We ran rigid-ion Morse (force field) on 2H delafossite CrCuO2 (+1.5% biaxial strain in the (0001) plane) and found that its volume is 11.5 Å³/atom. Experimentally, unstrained CrCuO2 (P63/mmc) has a volume of 10.92 Å³/atom (diffraction).

When BaLa2CdS5 [I4/mcm] is calculated with PET-OMat-S (machine-learned potential), the lowest optical phonon at the zone centre (negative if imaginary) is 26.81 cm⁻¹.

When rhombohedral CdGa4P4S [R3m] is calculated with DFT-HSE06, the lattice constant a is 3.891 Å, the lattice constant c is 48.50 Å, the density is 4.288 g/cm³, the mean distance to the nearest neighbour is 2.371 Å, the shortest distance from Ga to its first shell of neighbours is 2.299 Å and the longest distance from Ga to its first shell of neighbours is 2.379 Å.

We ran DFT-HSE06 on y-O7Si2Y2 (+2% biaxial strain in the (001) plane, other dimensions held) and found that its computed band gap is 6.93 eV.

When trigonal Pt2Se10Sn3 [P-3m1] (+2% biaxial strain in the (0001) plane) is calculated with rev-vdW-DF2, the volume is 24.1 Å³/atom.

When monoclinic O6RuSb2Ti [C2/m] is calculated with MACE-MPA-0 (machine-learned potential) (remark: without LO-TO splitting), the highest zone-center phonon is 606 cm-1.

When monoclinic GeLa6S2Te3 [C2/m] (+2.4% uniaxial strain along [010], other dimensions held) is calculated with DFT-PBEsol, the density of states within about 0.4 eV of the Fermi level is 0.494 states/eV per atom, the energy relative to the unstrained cell is 5.645 meV/atom and the uniaxial stress, positive in tension is 2.492 GPa.

When monoclinic CdGaN3Si [Cc] is calculated with MACE-MPA-0 (machine-learned potential), the shear modulus (Hill average) is 85.03 GPa, the Young's modulus (Hill average) is 217.0 GPa, the Poisson's ratio (Hill average) is 0.276, the longitudinal speed of sound in a polycrystal is 6.879 km/s, the transverse speed of sound in a polycrystal is 3.825 km/s and the elastic Debye temperature is 553.8 K.